Calculated properties

- tetragonal Al6PAs5 [P-4m2]: PET-MAD-S 1.6 (machine-learned potential) volume 22.5 Å³ per atom
- rhombohedral Sn4SSeTe2 [R3m], (11-20) in-plane biaxial strain of +3.6%: PBEsol volume 29.2 Å³ per atom
- Ti [P6/mmm]: LDA volume 15.9 Å³ per atom [lab value: Ti (P63/mmc): volume = 17.66 Å³/atom (diffraction)]
- antiperovskite SnSr3O [Pm-3m]: r2SCAN volume 27.3 Å³ per atom
- monoclinic Al2In4NP5 [Pm]: MS-B86bl volume 22.4 Å³ per atom
- hexagonal Ti3Zr3Ge2Si [P-62m]: PET-OMat-S (machine-learned potential) volume 18.1 Å³ per atom
- SnSi3 [P3m1], -3% uniaxial strain along [0001]: MS2 volume 22.9 Å³ per atom
- tetragonal Al3BN2P2 [P-4m2], (001) in-plane biaxial strain of +0.8%: PET-OMat-S+D3(BJ) (machine-learned potential) volume 12.8 Å³ per atom
- tetragonal ZrScSi2As2 [P4mm]: PBEsol volume 17.7 Å³ per atom
- Ba2CuAg [R3m]: rev-vdW-DF2 volume 38.4 Å³ per atom
- monoclinic SrGeSe2 [Cm]: LDA volume 26.3 Å³ per atom
- tetragonal ScAgGeS4 [I-4]: AM05 volume 24.7 Å³ per atom
- tetragonal Ga2Fe2YC [P4/mmm], (001) in-plane biaxial strain of -3%: SOGGA volume 12.6 Å³ per atom
- Mg3AuGa3Ge2 [P-62m]: PBEsol volume 18.2 Å³ per atom
- WPt2Ni [I4/mmm]: PBEsol volume 13.9 Å³ per atom
- tetragonal Au3Zr2Al [P4/mmm]: r2SCAN volume 18.3 Å³ per atom
- orthorhombic TaSr2NO3 [Cmcm], (010) in-plane biaxial strain of -1.2%: MACE-MPA-0 (machine-learned potential) volume 14.9 Å³ per atom
- rhombohedral ZnMgO2 [R3m], (0001) in-plane biaxial strain of -1%: rigid-ion Morse (force field) volume 11.7 Å³ per atom
- Cd2SnO4 [Pbam], -2.4% biaxial strain in the (100) plane: PBEsol volume 12.3 Å³ per atom [lab value: unstrained Cd2SnO4 (Pbam): volume = 12.51 Å³/atom (diffraction)]
- monoclinic AuCsTe3 [C2/c]: PBEsol volume 36.0 Å³ per atom
- monoclinic GaWS4 [C2/m]: PBEsol volume 18.2 Å³ per atom
- monoclinic Cd3MgSeTe2S [Pm]: r2SCAN volume 30.5 Å³ per atom
- 4H-Ag [P63/mmc], -1.2% uniaxial strain along [11-20]: r2SCAN volume 17.2 Å³ per atom [lab value: unstrained Ag (P63/mmc): volume = 18.04 Å³/atom (diffraction)]
- rhombohedral CdPb3Se3Te [R3m]: MACE-MPA-0 (machine-learned potential) volume 29.6 Å³ per atom
- InGa2As2P [Cm]: GFN1-xTB (tight binding) volume 24.0 Å³ per atom
- tetragonal CuPdScGe2 [I-4m2]: HISS volume 16.3 Å³ per atom
- tetragonal NiRhLaP2 [I-4m2]: LDA volume 15.5 Å³ per atom
- hexagonal GST-147, +1.6% strain applied along the [1-100] axis: rVV10 volume 33.3 Å³ per atom
- cubic CrC (chromium monocarbide) [Fm-3m]: optB88-vdW volume 8.7 Å³ per atom
- HfInZn [P4/nmm]: vdW-DF-cx volume 20.2 Å³ per atom
- orthorhombic SnAgPdBaGe [Imm2]: HSEsol volume 23.1 Å³ per atom
- alpha-tin monosulfide, (100) in-plane biaxial strain of +1%: PBEsol (remark: doubtful: it relaxed to a cell whose proportions differ from the given one's by over 8%) volume 23.8 Å³ per atom [lab value: unstrained SnS (Pnma): volume = 24.31 Å³/atom (diffraction)]